Computed values

r²SCAN run on Fe2Co5Pt3 [P3m1] finished: magnetic moment = 1.56 μB per atom
LDA (VWN) run on RuFe [Cmmm] finished: magnetic moment = 1.52 μB per atom
PBE+U run on Ni3B2MnO8 [Pmc2_1] finished: magnetic moment = 0.64 μB per atom
GGA-PBEsol run on ScBiFe2O6 [P4/mmm] finished: magnetic moment = 0.51 μB per atom
HSE run on Ta5V5N12 [P321] finished: magnetic moment = 0.10 μB per atom
GGA-PBEsol run on rock-salt chromium nitride (remark: not the ground state) finished: magnetic moment = 0.92 μB per atom
r²SCAN run on Li2MnNiF7 [Imma] finished: magnetic moment = 0.55 μB per atom
DFT-LDA run on Pb2FeSnO6 [P4/mmm] finished: magnetic moment = 0.35 μB per atom
rSCAN run on Sr2TiMoO6 [I4/m] (remark: doubtful) finished: magnetic moment = 0.16 μB per atom
DFT-LDA run on RbTiSSe [Pmm2] finished: magnetic moment = 0.23 μB per atom
optB88-vdW run on CuCdZn2O4 [Pm] finished: magnetic moment = 0.13 μB per atom
GGA-PBE run on hexagonal manganese telluride, -4.5% uniaxial strain parallel to [0001] finished: magnetic moment = 0.00 μB per atom
GGA-PBEsol run on Cr5FeSe3Te3 [P3m1], -1% biaxial strain in the (0001) plane finished: magnetic moment = 1.47 μB per atom
GGA-PBEsol run on NdNiPdAl3 [P6_3/mmc], -0.5% isotropic strain within the (0001) plane finished: magnetic moment = 0.54 μB per atom
GGA-PBEsol run on Mn5O8 [C2/m], -1.2% uniaxial strain parallel to [010] finished: magnetic moment = 0.08 μB per atom
GGA-PBEsol run on CuCo7 [P4/mmm] finished: magnetic moment = 1.42 μB per atom
GGA-PBE run on Ta10NiGa7 [P-31m] finished: magnetic moment = 0.00 μB per atom
WC run on VNbS4, isolated sheet, uniaxial strain of +2% parallel to the shortest primitive vector, no Poisson relaxation finished: magnetic moment = 0.25 μB per atom
PBE+U run on LiFe2Co3O8 [R3m] finished: magnetic moment = 0.00 μB per atom
GGA-PBE run on Fe2CoNi [Pmmm] finished: magnetic moment = 1.78 μB per atom
rVV10 run on CrTi2HfN4 [Pmmm], +2% isotropic strain within the (001) plane finished: magnetic moment = 0.22 μB per atom
r2SCAN+rVV10 run on orthorhombic lanthanum chromite, collinear AFM, moments changing sign from one (001) plane to the next finished: magnetic moment = 0.00 μB per atom
rev-vdW-DF2 run on MoReSe4 [P-6m2] finished: magnetic moment = 0.06 μB per atom
HSE run on EuAgAs [P6_3/mmc] finished: magnetic moment = 2.33 μB per atom; vs experiment: saturation moment per atom 2.217 μB (single crystal, in a saturating field, in the basal plane, 2 K, dc magnetization at 9 T)